Calculated properties

Within r2SCAN+rVV10, Cs2Lu7CCl18 in #148 is found to have a m(C) of -0.04 μB.
Within r2SCAN meta-GGA, NaZn4Sb3 in #194 is found to have a Drude plasma frequency of 0.74 eV, a Fermi velocity v_F (rms) of 3.41 ×10⁵ m/s, a ρλ of 379 ×10⁻¹⁶ Ω m², an ω_p,min of 0.22 eV, a Drude plasma energy (maximum over directions) of 0.89 eV and a best-axis ρλ of 274 ×10⁻¹⁶ Ω m².
WPt6Cu in #123 was studied in r2SCAN meta-GGA, where its Drude plasma frequency equals 3.60 eV, its Fermi velocity v_F (rms) equals 3.69 ×10⁵ m/s, its ρλ equals 16.0 ×10⁻¹⁶ Ω m², its ω_p,min equals 3.37 eV, its Drude plasma energy (maximum over directions) equals 3.71 eV and its best-axis ρλ equals 15.6 ×10⁻¹⁶ Ω m².
Ba2RhAu3In4 in #115 was studied in r2SCAN meta-GGA, where its In 5s electron count per atom (filled states) equals 1.4, its occupied In 5s band center relative to the Fermi level equals -5.48 eV, its In 5p electron count per atom (filled states) equals 2.3 and its occupied In 5p band center relative to the Fermi level equals -2.66 eV.
orthorhombic Bi2Se3 in #62 was studied in r2SCAN+rVV10, where its bulk modulus B_0 equals 31 GPa. Measurements on Bi2Se3 (rhombohedral tetradymite, R-3m) find a bulk modulus of 53 GPa (300 K, high-pressure powder XRD).
CuRu2O6 in #136 was studied in r2SCAN meta-GGA, where its avg. spin mag. moment per Cu (own + induced) equals 0.62 μB and its avg. spin mag. moment per Ru (own + induced) equals 0.82 μB.
Within r2SCAN+rVV10, C16H15NO5S in #2 is found to have an energy offset between the first and second valence bands of 0.17 eV.
Within r2SCAN+U+rVV10, Cs2KMnCl6 in #139 is found to have a formation enthalpy of -1.93 eV per atom.
CaIn2GaSn in #63 was studied in r2SCAN meta-GGA, where its mean Bader effective charge Q_B of Ca equals 1.32 e, its mean Bader effective charge Q_B of In equals -0.23 e, its mean Bader effective charge Q_B of Ga equals -0.28 e and its mean Bader effective charge Q_B of Sn equals -0.57 e.
Within r2SCAN meta-GGA, Pb(SCN)Cl in #62 is found to have a r2SCAN band gap without spin-orbit coupling of 3.44 eV.
Within r2SCAN+rVV10, Ba2CeCdSe5 in #36 is found to have a formation enthalpy of -1.88 eV per atom.
CaPtGe2Si in #107 was studied in r2SCAN meta-GGA, where its intensity reflection coefficient at 450 nm equals 49 %, its intensity reflection coefficient at 550 nm equals 46 %, its intensity reflection coefficient at 633 nm equals 53 % and its intensity reflection coefficient at 650 nm equals 55 %.
La2Co3PtAs4 in P-4m2 was studied in r2SCAN meta-GGA, where its mean Bader effective charge Q_B of La equals 1.56 e, its mean Bader effective charge Q_B of Co equals -0.01 e, its mean Bader effective charge Q_B of Pt equals -0.82 e and its mean Bader effective charge Q_B of As equals -0.57 e.
Within r2SCAN meta-GGA, La2IrPd3In2 in P3m1 is found to have a L* of 75, a redness (a*) of 4, a CIE b* of 0.00 and a chroma in the CIE L*a*b* colour space of 4.
Cs3NaNp2S6 in #12 was studied in r2SCAN+rVV10, where its m_e* equals 14.00 mₑ.
Within r2SCAN+U, Mg2MnNbO6 in #1 is found to have an avg. spin mag. moment per Mn (own + induced) of 4 μB.
Within r2SCAN+rVV10 shifted to the HSE06 gap, olivine-type Ca2GeS4 is found to have a direct absorption edge (α = 1 μm⁻¹) of 4.05 eV, a theoretical absorption threshold measured from the band-gap energy of 0.34 eV, a direct absorption edge (α = 10 μm⁻¹) of 4.25 eV, a direct optical absorption coefficient α at λ = 589 nm of 0.00 per μm and a limiting efficiency of a 0.5-micrometre-thick solar cell based on the direct absorption spectrum of 0.1 %.
Within r2SCAN+rVV10, NaBaInS3 in Cmcm is found to have a formation enthalpy of -1.49 eV per atom.
Mg2Pt3Ga in #166 was studied in r2SCAN meta-GGA, where its volume equals 16.6 Å3/atom.
Within r2SCAN+rVV10, BiSI in P21/m is found to have an electron effective mass parallel to the layers of 0.24 mₑ, an electron DOS effective mass of 0.41 mₑ, an effective conduction band density of states (300 K) of 6.7e+18 cm^-3, an energy distance from the lowest conduction band to the next of 0.75 eV, a m_h* of 1.4 mₑ and a hole mass m_h along the layers of 1.5 mₑ.
Na4LiV3O8 in #12 was studied in r2SCAN+U, where its m_e* equals 23.00 mₑ.
Within r2SCAN meta-GGA, YZn17Al in #160 is found to have a reflection dip wavelength λ_dip of 690 nm and a reflectivity at the bottom of the spectral dip of 70 %.
Within r2SCAN meta-GGA, CrFe2Rh3 in #65 is found to have an electric field gradient (EFG) V_zz at chromium nuclei of -1.75 ×10²¹ V/m², a (V_xx − V_yy)/V_zz at the Cr site of 0.55, an absolute value of eQV_zz/h at the chromium nucleus of 6.35 MHz and a highest Cr NQR frequency of 3.33 MHz.
LaRh2Cu4 in #139 was studied in r2SCAN meta-GGA, where its La 5d electron count per atom (filled states) equals 2.6, its occupied La 5d band center relative to the Fermi level equals -2.95 eV, its La 4f electron count per atom (filled states) equals 0.2, its occupied La 4f band center relative to the Fermi level equals -2.47 eV, its Rh 4d electron count per atom (filled states) equals 8.4 and its occupied Rh 4d band center relative to the Fermi level equals -2.51 eV.
IrAlSi in #31 was studied in r2SCAN meta-GGA, where its Ir 5d electron count per atom (filled states) equals 8.1, its occupied Ir 5d band center relative to the Fermi level equals -4.00 eV, its Al 3p electron count per atom (filled states) equals 2.1, its occupied Al 3p band center relative to the Fermi level equals -4.79 eV, its Si 3p electron count per atom (filled states) equals 2.7 and its occupied Si 3p band center relative to the Fermi level equals -5.18 eV.
Within r2SCAN meta-GGA, Hf2V3Si4 in #14 is found to have a stiffness matrix element C44 of 118 GPa, a stiffness matrix element C55 of 116 GPa, a stiffness matrix element C66 of 146 GPa, a stiffness matrix element C15 of -3.0 GPa, a stiffness matrix element C25 of -3.7 GPa and a stiffness matrix element C35 of 2.2 GPa.
Zr3VCo8 in R3m was studied in r2SCAN meta-GGA, where its mean Bader effective charge Q_B of Zr equals 1.44 e, its mean Bader effective charge Q_B of V equals 0.78 e and its mean Bader effective charge Q_B of Co equals -0.64 e.
Within r2SCAN+rVV10, Ba2GeSb4S10 in P42/mbc is found to have a theoretical minimum vertical gap between the valence and conduction bands of 1.41 eV and a theoretical band gap in the presence of spin-orbit coupling of 1.40 eV.
Within r2SCAN meta-GGA, La2Mn2C3 in C2/m is found to have a density of states at the Fermi energy of 0.46 per eV per atom.
Sc6BTe5 in #12 was studied in r2SCAN meta-GGA, where its bulk modulus B_0 equals 60 GPa.
Within r2SCAN+rVV10, C10H8Cl2N2O2 in #9 is found to have a closest H–N contact distance of 1.02 angstrom, a closest C–H contact distance of 1.08 angstrom, a closest C–O contact distance of 1.23 angstrom, a C–C nearest-neighbor distance of 1.33 angstrom and a closest C–Cl contact distance of 1.80 angstrom.
Within r2SCAN+U, KNiGa2(PO4)3·2H2O in #15 is found to have an absolute value of eQV_zz/h at the nickel nucleus of 4.96 MHz, a highest Ni NQR frequency of 2.58 MHz, an electric field gradient (EFG) V_zz at gallium nuclei of -1.99 ×10²¹ V/m², a (V_xx − V_yy)/V_zz at the Ga site of 0.57, an absolute value of eQV_zz/h at the gallium nucleus of 8.23 MHz and a highest Ga NQR frequency of 4.33 MHz.